Computed values

Formula & Symmetry & Case & Functional & Remark & Result & measured \\
\hline
CaSi2O5 & C2/c & on the lattice of CaGe2O5 & DFT (PBEsol) & - & computed lowest direct bandgap 3.850 eV & - \\
C$_2$H$_8$N$_2$ & P2$_1$/c & under 2 GPa pressure & DFT (r2SCAN) & - & electron effective mass m* 0.58 m_0 & - \\
Sb$_3$Al$_5$N$_7$P & P3m1 & - & DFT (r2SCAN) & - & N(E) within ~0.4 eV of E$_F$ 0.272 states/eV per atom & - \\
Co2B & I4/mcm & +1% uniaxial strain along [110] & DFT (PBEsol) & - & volume per atom 8.4 A^3/atom & unstrained Co2B (I4/mcm): volume = 8.85 Å³/atom (diffraction) \\
SrRuCuZn & R3m & - & vdW-DF-cx & doubtful & mean Fermi velocity ⟨v$_F$⟩ 3.988 10⁵ m/s & - \\
AgInSe$_2$ & P3m1 & - & WC & doubtful: the average over energy may be far from the value at the Fermi level itself, and can even change the other way & N(E) within ~0.2 eV of E$_F$ 0.190 states/eV per atom & - \\
CrTeBr & C2/m & - & DFT (r2SCAN) & - & magnetic moment 1.00 Bohr magnetons per atom & - \\
Sc3Ru2Zn4 & C2/m & - & PET-OMat-S (machine-learned potential) & - & formation enthalpy -0.33 eV atom⁻¹ & - \\
RbAlI$_4$O$_{12}$ & C2 & - & M06-HF & - & computed bandgap 10.99 eV & - \\
W2MoO6 & P-31m & - & RPA@r2SCAN & - & formation enthalpy -1.84 eV atom⁻¹ & - \\
NbCo4Pt & F-43m & +1.5% biaxial strain in the (001) plane & hybrid DFT (HSE06) & - & N(E) within ~0.2 eV of E$_F$ 0.305 states/eV per atom; spin polarization P close to the Fermi level -53.12 %; largest local magnetic moment (spin contribution) 2.101 μB & - \\
HfSnS$_3$Te & P3m1 & - & r2SCAN+rVV10 & - & N(E) within ~0.2 eV of E$_F$ 0.218 states/eV per atom & - \\
Mn$_4$SnSe$_8$ & R$\bar{3}$m & ↑↓↑↓ spin stacking of (10$\bar{1}$0) planes & hybrid DFT (HSE06) & - & largest local magnetic moment (spin contribution) 4.221 μB & - \\
Pd & Fm-3m & - & PET-OMat-S (machine-learned potential) & - & total energy with respect to the body-centered cubic phase -38.96 meV per atom & - \\
Ta$_2$Ir$_2$Al & P4/mbm & - & MACE-MPA-0 (machine-learned potential) & without LO-TO splitting & ω$_{max}$(Γ) 175 1/cm & - \\
MnI$_3$ & P6$_3$/mcm & ↑↑↓↓ spin order & rev-vdW-DF2 & - & largest local magnetic moment (spin contribution) 3.639 μB; E − E(FM start) 24.06 meV per Mn atom; N(E) within ~0.4 eV of E$_F$ 0.713 states/eV per atom & - \\
Lu$_3$PdNi$_2$ & P4/mmm & - & r2SCAN+rVV10 & - & volume per atom 18.1 A^3/atom & - \\
InSeBr & P3m1 & - & r2SCAN+D3(BJ) & - & computed bandgap 2.13 eV & - \\
In3AlGa2P3Sb3 & P31m & P31m order with 33% unlike pairs & DFT (PBEsol) & - & formation enthalpy -0.16 eV atom⁻¹ & - \\
Ir$_3$Cu & I4/mmm & - & MACE-MPA-0 (machine-learned potential) & - & volume per atom 13.8 A^3/atom & - \\
Y$_3$Ge$_7$ & Cmmm & +3.6% biaxial (001) strain at constant perpendicular cell length & DFT (r2SCAN) & - & computed bandgap 0.00 eV & - \\
pyrochlore Bi$_2$Sn$_2$O$_7$ & Fd$\bar{3}$m & - & revTPSS & - & onset energy of strong light absorption (abs. coeff. 10/μm) 3.562 eV; reflectance (589 nm) 19.39 %; RI at 589 nm 2.574; imaginary refractive index (589 nm) 0.000; RI at 193 nm 1.834; imaginary refractive index (193 nm) 1.898 & - \\
ordered Ge$_{1.5}$Si$_{1.5}$C$_2$ & R3m & under 4 GPa pressure & GFN1-xTB (tight binding) & doubtful: it relaxed to a cell whose proportions differ from the given one's by over 8% & volume per atom 13.8 A^3/atom & - \\
YNaPb$_2$S$_4$ & P2/m & - & PET-MAD-S 1.6 (machine-learned potential) & - & formation enthalpy -1.39 eV atom⁻¹ & - \\
CaHfS$_3$ & R$\bar{3}$ & - & MACE-MPA-0 (machine-learned potential) & without LO-TO splitting & ω$_{max}$(Γ) 329 1/cm & - \\
Sn₃SeSTe & C2/c, monoclinic & - & DFT (r2SCAN) & - & mean bond length between the Sn site and its 6 nearest neighbours 3.041 Å & - \\
Y$_3$Pd$_2$Cd & P4/mmm & - & DFT (r2SCAN) & - & mass per unit volume 7.151 g/cm³; average distance from each atom to its closest neighbor 3.060 Å; lattice parameter along the a axis 3.575 Å; c-axis lattice parameter 10.76 Å; mean bond length between the Cd site and its 14 nearest neighbours 3.384 Å & - \\
BaPd$_2$Cd & Pmmn & - & SevenNet-l3i5 (machine-learned potential) & without LO-TO splitting & ω$_{max}$(Γ) 194 1/cm & - \\
Pb$_5$SnS$_3$Te$_3$ & P3m1 & - & GLLB-SC & doubtful & electron effective mass m* 0.17 m_0 & - \\
Rb$_2$InAsBr$_6$ & R$\bar{3}$ & - & DFT-LDA & - & volume per atom 32.8 A^3/atom & - \\
O & P4$_2$/mnm & under 4.5 GPa pressure & TASK & - & largest local magnetic moment (spin contribution) 0.840 μB & - \\
CdAl$_4$P$_4$Te & R3m & - & DFT (r2SCAN) & - & formation enthalpy -0.61 eV atom⁻¹ & - \\